Crystal, Symmetry, Theory, K0 [GPa], lab value
cubic Fe5Y3O12, No. 230, HSEsol, 176, "bulk modulus 163.1 GPa (garnet, single crystal, 298 K, from single-crystal stiffnesses)"
tetragonal WCaO4, -, r2SCAN+rVV10, 89, "bulk modulus 76.5 GPa (scheelite, single crystal, 298 K, adiabatic)"
Ca3Ga3TaSi2O14, P321, vdW-DF-cx, 108, -
Ca2N, R-3m, r2SCAN+D3, 38, "bulk modulus 48.9 GPa (powder, synchrotron XRD in a diamond anvil cell without pressure medium)"